compound & space group & case & functional & remark & volume [Å³/atom] & measured \\
\hline
TiCo2Be & Fm-3m & +2.25% biaxial strain in the (110) plane & DFT (PBEsol) & - & 10.8 & - \\
Li2PbAl & P4/mmm & - & PET-OMAD-S (machine-learned potential) & - & 18.4 & - \\
Ta2CuAl & Pmmm, No. 47 & - & DFT (PBEsol) & - & 15.5 & - \\
WMo2N3 & P63/mmc, No. 194 & at 2.5 GPa & DFT (PBEsol) & - & 9.8 & - \\
HgZnSeTe & R3m & - & DFT-LDA & - & 27.2 & - \\
Ga2B2N3As & Pmm2, No. 25 & at 2 GPa & rev-vdW-DF2 & - & 12.9 & - \\
Ti4CoAlN2 & P-6m2 & - & DFT (PBEsol) & - & 12.1 & - \\
Zr2Fe3Ge & P63/mmc, No. 194 & [0001] axis strained uniaxially by +2% & DFT (PBE) & - & 15.0 & - \\
Bi3SbSeTe5 & Pm, No. 6 & [100] axis strained uniaxially by -2.4% & GFN1-xTB (tight binding) & - & 29.2 & - \\
GeSb2Se2Te2 & Pmm2, No. 25 & - & DFT (PBE) & - & 30.7 & - \\
Al2GaAs3 & I-4m2 & +3% biaxial strain in the (110) plane & DFT-LDA & - & 23.0 & - \\
SnSiO4 & P21 & - & DFT (PBE) & - & 14.9 & - \\
Cd3BiPAs2 & P-6m2, No. 187 & - & DFT (PBEsol) & - & 29.7 & - \\
Zn3InAlO6 & R3m, No. 160 & at 10 GPa & DFT (PBEsol) & - & 11.2 & - \\
RhPtAl2 & P4/mmm & -2.25% biaxial strain in the (001) plane & PET-MAD-S 1.6 (machine-learned potential) & - & 13.9 & - \\
LaBi2O4Br & P4/mmm, No. 123 & - & DFT (PBE) & - & 19.1 & - \\
Nb2CN & P-3m1, No. 164 & -1% (0001) biaxial strain & LAK & - & 11.0 & - \\
SiGe & Imm2, No. 44 & - & GFN1-xTB (tight binding) & - & 23.1 & - \\
Hf3MoC4 & R-3m & +0.75% biaxial strain in the (0001) plane & PET-MAD-S 1.6 (machine-learned potential) & - & 11.9 & - \\
ScNaH2F2 & R3m, No. 160 & - & rev-vdW-DF2 & - & 11.8 & - \\
PbZrO3 & Amm2, No. 38 & -1.6% (010) biaxial strain & DFT (PBEsol) & - & 14.2 & unstrained PbZrO3 (Amm2): volume 14.36 Å³/atom (diffraction) \\
YGa2N3 & P21/m & - & DFT (r2SCAN) & - & 13.0 & - \\
PbGeAs2 & R3m, No. 160 & - & rev-vdW-DF2 & - & 30.6 & - \\
In4Ga3As3Sb4 & Cm, No. 8 & at 4.5 GPa & DFT (r2SCAN) & - & 27.4 & - \\
NiTaC2 & Pnma, No. 62 & - & DFT (PBE) & - & 9.7 & - \\
TaHg3 & Pm-3m, No. 221 & - & DFT (r2SCAN) & - & 20.0 & - \\
ZrPdSe4 & P2/m, No. 10 & [001] axis strained uniaxially by -2.4% & rev-vdW-DF2 & - & 22.4 & - \\
ScTaO4 & Pc, No. 7 & +2% (010) biaxial strain & DFT (PBEsol) & - & 11.0 & - \\
GaAlAs2 & P3m1 & - & PET-OMAD-S (machine-learned potential) & - & 22.8 & - \\
TaNbS5 & P2/m & - & DFT (r2SCAN) & - & 25.2 & - \\
AgGaO2 & P4/mmm & - & PBE+D3(BJ) & doubtful & 12.9 & AgGaO2 (Pna21): volume 13.59 Å³/atom (293 K, diffraction) \\
cristobalite-like BAsO4 & - & - & DFT (PBEsol) & - & 11.6 & volume 11.26 Å³/atom (diffraction) \\